Task: estimate the optB88-vdW result for celestite (O4SSr).
Answer: calculated least direct gap 6.18 eV

When GaSb (F-43m) is measured, the shear modulus is 34.2 GPa (isotropic average of measured elastic constants), the Young's modulus is 88 GPa (zincblende, isotropic polycrystal average), the Poisson's ratio is 0.3 (sphalerite), the C11 is 88.39 GPa (single crystal, 298 K) and the C12 is 40.3 GPa (at 298 K, from ultrasonic wave velocities).
Task: estimate the B3LYP result for zinc-blende GaSb (F-43m).
Answer: isotropic shear modulus 33.1 GPa, isotropic Young's modulus 79.6 GPa, isotropic Poisson's ratio 0.201, elastic constant C11 76.5 GPa, elastic constant C12 28.3 GPa and elastic constant C13 28.3 GPa